IrIn6 in P4/mmm, -3% biaxial strain in the (001) plane, other dimensions held; GGA-PBEsol (remark: without LO-TO splitting); highest Γ-point phonon frequency: 181 cm-1
HgSe₂Zn in P3m1, #156; r²SCAN (remark: without LO-TO splitting); highest Γ-point phonon frequency: 222 cm-1
AlCaSi in Imma, #74; PET-OMAD-S (machine-learned potential) (remark: without LO-TO splitting); highest Γ-point phonon frequency: 373 cm-1
Cu7Si in Fm-3m, +0.5% uniaxial strain along [110]; PET-OMAD-S (machine-learned potential) (remark: without LO-TO splitting); highest Γ-point phonon frequency: 276 cm-1
Al₂AuYZn in I4mm, #107; HSE (remark: without LO-TO splitting); highest Γ-point phonon frequency: 299 cm-1
GeOSc₂ in P6₃/mmc, #194; HSE (remark: without LO-TO splitting); highest Γ-point phonon frequency: 411 cm-1
Ta2Pd in I4/mmm; HSE (remark: without LO-TO splitting); highest Γ-point phonon frequency: 172 cm-1
BaSb₂Te₄ in R3̄m, #166; rVV10 (remark: without LO-TO splitting); highest Γ-point phonon frequency: 153 cm-1
Au₂O₃ in Fdd2, #43; r²SCAN (remark: without LO-TO splitting); highest Γ-point phonon frequency: 620 cm-1
Pd₃Zn in Pm3̄m, #221; HSE12 (remark: without LO-TO splitting); highest Γ-point phonon frequency: 219 cm-1
Mg₅S₃SeTe in Imm2, #44, +6.75% [100]/[010] shear strain; r²SCAN (remark: without LO-TO splitting); highest Γ-point phonon frequency: 381 cm-1
VMo5Al2 in P-4m2; GGA-PBEsol (remark: without LO-TO splitting); highest Γ-point phonon frequency: 368 cm-1
CaGaIrLa in Amm2, #38; GGA-PBEsol (remark: without LO-TO splitting); highest Γ-point phonon frequency: 203 cm-1
ClPS in P3m1, #156; rev-vdW-DF2 (remark: without LO-TO splitting); highest Γ-point phonon frequency: 431 cm-1
MoPdNi4 in F-43m; HSE12 (remark: without LO-TO splitting); highest Γ-point phonon frequency: 440 cm-1
SrMgAu2Si2 in P-3m1; HSEsol (remark: without LO-TO splitting); highest Γ-point phonon frequency: 289 cm-1
BrCs₂HfI₅ in I4mm, #107; PET-MAD-S 1.6 (machine-learned potential) (remark: without LO-TO splitting); highest Γ-point phonon frequency: 190 cm-1
InAlPSb in Pmc21; r²SCAN (remark: without LO-TO splitting); highest Γ-point phonon frequency: 374 cm-1
Li₂O₄SbTl in I4̄2m, #121; HISS+SOC (remark: without LO-TO splitting); highest Γ-point phonon frequency: 762 cm-1
Mg₃Zr₂ in R3̄m, #166, +3% biaxial (0001) strain at constant perpendicular cell length; GGA-PBEsol (remark: without LO-TO splitting); highest Γ-point phonon frequency: 230 cm-1
CuHf₂Ni in Amm2, #38; GGA-PBEsol (remark: without LO-TO splitting); highest Γ-point phonon frequency: 222 cm-1
O₆PbSrW in P312, #149; r²SCAN (remark: without LO-TO splitting); highest Γ-point phonon frequency: 767 cm-1
CCa₂O₄ in Pnma, #62, constrained to the Ca₂SiO₄ lattice; GGA-PBEsol (remark: without LO-TO splitting); highest Γ-point phonon frequency: 963 cm-1
CaInGe in P63/mmc; r²SCAN (remark: without LO-TO splitting); highest Γ-point phonon frequency: 230 cm-1
Co₃Fe in R3̄m, #166; SevenNet-l3i5 (machine-learned potential) (remark: without LO-TO splitting); highest Γ-point phonon frequency: 421 cm-1
Sn5Se7 in C2/m; GGA-PBEsol (remark: without LO-TO splitting); highest Γ-point phonon frequency: 188 cm-1
PbSi₃ in C2/m, #12; r²SCAN (remark: without LO-TO splitting); highest Γ-point phonon frequency: 504 cm-1
Hf₂N₂O in I4/mmm, #139; GGA-PBEsol (remark: without LO-TO splitting); highest Γ-point phonon frequency: 811 cm-1
ZrS2 in R-3m; HSE06+D3(BJ) (remark: without LO-TO splitting); highest Γ-point phonon frequency: 340 cm-1; vs observed: ZrS2 (1T trigonal, P-3m1): highest zone-centre phonon 334 cm⁻¹ (300 K, micro-Raman spectroscopy)
Ag2CdSiO4 in I-42m; GGA-PBEsol (remark: without LO-TO splitting); highest Γ-point phonon frequency: 849 cm-1
B₆PSb₅ in P31m, #157; r²SCAN (remark: without LO-TO splitting); highest Γ-point phonon frequency: 688 cm-1
Au₅Cr in Cmmm, #65, constrained to the WAu₅ lattice; GGA-PBEsol (remark: without LO-TO splitting); highest Γ-point phonon frequency: 192 cm-1